Calculated properties

compound; space group; method; result; experiment
monoclinic lanthanum ytterbium niobium oxide La2YbNbO6; P2_1/c; r2SCAN; "size of the spin moment per niobium atom with spin-orbit interaction included 0.49 Bohr magnetons; total spin magnetic moment with spin-orbit coupling 1.06 μB per formula unit"; -
monoclinic hafnium ruthenium silicide Hf2Ru3Si4; C2/c; r2SCAN; "average Bader volume per Hf atom 13.3 Å^3; average Bader volume per Ru atom 17.6 Å^3; average Bader volume per Si atom 13.0 Å^3"; -
rhombohedral Ta-Mn-Al compound Ta6MnAl6; R-3m; r2SCAN; "N(E_F) with SOC 0.37 per eV per atom; atomization energy per atom with SOC 5.71 eV/atom"; -
monoclinic SnW(PO4)2; C2/m; HSE06; calculated smallest direct band-gap energy E_g,dir 1.83 eV; -
monoclinic LaAuOSe; P2_1; r2SCAN+rVV10; "2p orbital population per O atom (occupied states) 4.7; O 2p-band center vs. VBM (occupied states) -3.15 eV; 4p orbital population per Se atom (occupied states) 4.6; Se 4p-band center vs. VBM (occupied states) -2.44 eV"; -
rhombohedral TmOCl; R-3m; r2SCAN+rVV10; formation energy from the elements -3.59 eV/atom; formation enthalpy -990 kJ/mol (powder, average of published experimental values)
tetragonal calcium silver germanide Ca2AgGe2; P4/mbm; r2SCAN; "reflectance dip wavelength 410 nm; reflectivity at the dip 36 %"; -
Ba4NiO6; R-3c; r2SCAN+U; "conduction-band effective mass parallel to the ab plane 5.2 mₑ; electron m* (∥ c) 4.9 mₑ"; -
cubic Zr-Ir-Au compound Zr4IrAu; F-43m; r2SCAN; N(E_F) with SOC 0.75 per eV per atom; -
tetragonal Ti-Ni-Rh compound TiNi2Rh; P4/mmm; r2SCAN; formation energy from the elements -0.56 eV/atom; -
rhombohedral iron telluride Fe3Te4; R-3; r2SCAN; "ρλ along the worst axis 37.9 ×10⁻¹⁶ Ω m²; transport spin polarisation 75 %"; -
tetragonal Ba2Sr2As2O; I4/mmm; r2SCAN+rVV10; "average Bader charge of Ba 1.33 e; average Bader charge of Sr 1.41 e; average Bader charge of As -1.98 e; average Bader charge of O -1.52 e"; -